Formula, Space group, System, Functional, Remark, Result, experiment
Ti₃V₅Al, #44, -, PBEsol, -, enthalpy of formation -0.01 eV per atom, -
TiNb₄MoSn₂, #115, -, r²SCAN, -, "electrical resistivity due to phonon scattering at 300 K in the direction of highest conductivity, calculated with r²SCAN 165.88 μΩ cm; ratio of the largest to the smallest principal resistivity calculated with r2SCAN 1.33; phonon-limited resistivity at 77 K from the Ziman formula (r2SCAN) 33.25 μΩ cm; r2SCAN phonon-limited TCR at 300 K 0.358 % per K; r2SCAN Drude scattering time τ at 300 K 2.7 fs; r2SCAN plasma frequency 2.99 eV", -
CoMnO3, R-3, -, r2SCAN+U, -, shear elastic modulus 86 GPa; Young modulus 226 GPa, -
Mg₄As₂Te, #227, (1 0 0) facet, r²SCAN, -, surface formation energy 0.68 J m⁻², -
Ba₄Ga₅AlO₁₂Te, #82, -, HSE06, -, "calculated smallest direct band-gap energy Eg,dir 3.07 eV; calculated electronic band gap Eg with SOC included 2.86 eV", -
BC2P, I-42d, -, r²SCAN, -, shear elastic modulus 297 GPa; Young modulus 660 GPa, -
LiAlSe2, I-42d, -, r2SCAN+rVV10, -, "calculated smallest direct band-gap energy Eg,dir 3.44 eV", "LiAlSe2 (Pna21): band gap = 3.6 eV (powder, optical band gap)"
Fe₂SiS₄, #111, (3 1 1) facet, r²SCAN, may be polar, surface formation energy 0.64 J m⁻², -